With PBEsol, we obtain for GdPdBi [F-43m] a net magnetic moment μ of 2.3 Bohr magnetons per atom.
With MS-PBEl, we obtain for Ag2CdSiTe4 [I-42m] (remark: doubtful: it includes the strain energy of another functional's geometry) a formation energy per atom of -0.2 eV per atom.
With PBEsol, we obtain for Cs2IrCl4I2 [I4/mmm] a net magnetic moment μ of 0.0 Bohr magnetons per atom.
Calculations on the (001) surface plane of K2IrO4 [C2/m] (17.4 Å film) with BEEF-vdW (remark: doubtful: the run may have ended in a false, metastable or unconverged electronic or spin state) yield an average DOS within approximately ±0.2 eV of the Fermi level of 0.954 states/eV per atom, an electron spin polarization in an energy window around EF of 30.66 % and a maximum site-projected spin moment of 0.140 μB.
Calculations on FeIrB [Fdd2] with PBEsol yield an average DOS within approximately ±0.4 eV of the Fermi level of 0.656 states/eV per atom, an electron spin polarization in an energy window around EF of -31.28 %, a shear modulus (VRH average) of 84.03 GPa, an E_VRH of 224.7 GPa, a maximum site-projected spin moment of 2.287 μB and a ν (Hill average) of 0.337.
With r²SCAN, we obtain for Ti3Ru [Cmcm] a theoretical bandgap energy of 0.0 eV.
Calculations on SrHOBr [P63mc] with PBEsol yield a directional harmonic mean hole mass ⟨1/mh*⟩⁻¹ of 1.242 m_0, a shear modulus (VRH average) of 14.81 GPa, an E_VRH of 39.21 GPa, a C11 of 65.15 GPa and a C12 of 30.27 GPa.
With PBEsol, we obtain for CuAg2TaSSe3 [Cm] a longitudinal wave speed cL in a polycrystal of 2.962 km s⁻¹, an aggregate shear-wave velocity VS of 1.638 km s⁻¹ and a ΘD (elastic) of 184.5 K.
Calculations on the (110) surface plane of TiNb [Pm-3m] (4.6 Å film) with r²SCAN yield a theoretical bandgap energy of 0.0 eV.
With HSE06, we obtain for LaYO2 [R-3m] a theoretical bandgap energy of 0.0 eV.
In experiments on Sm2CN2O2 (P-3m1), a = 3.828, c = 8.267 Å (powder X-ray diffraction). With PBEsol, we obtain for Sm2CN2O2 [P-3m1] a unit-cell parameter a of 3.793 angstrom, a cell length c of 8.137 angstrom, a ρ of 6.103 g/cm^3, an average nearest-neighbor distance ⟨dNN⟩ of 1.832 angstrom and a shortest interatomic contact of 1.234 angstrom.
Calculations on Sr2Ni2Pd4Sn [C2] with HSE06 yield a cell volume per atom of 19 Å3/atom.
With HSE06+D3(BJ), we obtain for an isolated sheet of AsP3 [Pm] (1 layer) (remark: doubtful) an ionization energy of 6.3 eV.
With r2SCAN+rVV10, we obtain for Co substituting for Zr in ZrTe5 [Cmcm] (1 in 6) a unit-cell parameter a of 3.986 angstrom, a b-axis lattice constant of 14.84 angstrom, a cell length c of 13.62 angstrom, an average nearest-neighbor distance at the 8-coordinate dopant site of 2.887 angstrom and a relative change in volume per atom of -0.846 %.
With rev-vdW-DF2, we obtain for a Pt dopant on a Ge site (site 2 of 3) in IrGe4 [P3121] (1 in 24) an average DOS within approximately ±0.4 eV of the Fermi level of 0.283 states/eV per atom.
Calculations on the (100) surface plane of LaRhPdSi2 [I-4m2] (8.3 Å film) with r²SCAN yield a γ_surf of 1.3 J m⁻².